First-principles data

formula  symmetry  case  theory  remark  result  measured
AuCu3-type Sn3Y (111) surface  -  8.1 Å film  PBEsol  -  surface energy σ 0.54 J m-2  -
Sn3Si2CGe4 (100) surface  Imm2, #44  8.0 Å film  PBEsol  -  average nearest-neighbor distance 2.282 Å; film thickness measured between the outermost atomic centers 7.374 Å; shortest interatomic distance 1.788 Å  -
InPd  P4/mmm, #123  Hg_In, under +1% of biaxial strain in the (001) plane, 25% Hg  PBE  -  near-Fermi-level density of states (DOS, window half-width ≈ 0.4 eV) 0.414 states/eV per atom  -
Ti5Nb  P6/mmm  -  r2SCAN  -  near-Fermi-level density of states (DOS, window half-width ≈ 0.4 eV) 1.148 states/eV per atom  -
TaAlO4 (001) surface  C2/m, #12  18.6 Å film  PBE0@PBE  -  computed band-gap energy 6.47 eV  -
AlAuTe2  R3m, #160  -  SevenNet-0 (machine-learned potential)  -  ΔEf -0.30 eV atom⁻¹  -
Al6AgCo3Ru2  P-3m1, #164  -  PBE  -  near-Fermi-level density of states (DOS, window half-width ≈ 0.4 eV) 0.461 states/eV per atom; degree of spin polarisation around EF -3.73 %; largest atomic spin magnetic moment 0.575 μ_B  -
ZnBaOS  Cmcm, #63  In_Zn, 12.5% In  r2SCAN  -  computed largest gap near EF 2.144 eV; computed energy gap between occupied and unoccupied states 0.000 eV  undoped ZnBaOS (Cmcm): band gap = 3.9 eV (powder, diffuse reflectance)
Cs3CoF6  Fm-3m  (110) surface, 10.2 Å film  PBE  not the ground state; doubtful: the cell may not be fully relaxed  film thickness measured between the outermost atomic centers 9.037 Å  -
NiFe3  -  slab cut parallel to the (111) plane, about 8 Å thick, with Mo for the outermost Fe  PBEsol  -  net magnetization 0.52 μB per atom  -
ReTi2B2  P4/mbm, #127  -  r2SCAN+rVV10  -  near-Fermi-level density of states (DOS, window half-width ≈ 0.4 eV) 0.273 states/eV per atom  -
Ti2CoNiSi2  Pmn21  (100) surface, 7.3 Å film  PBE  -  work function Φ 4.45 eV  -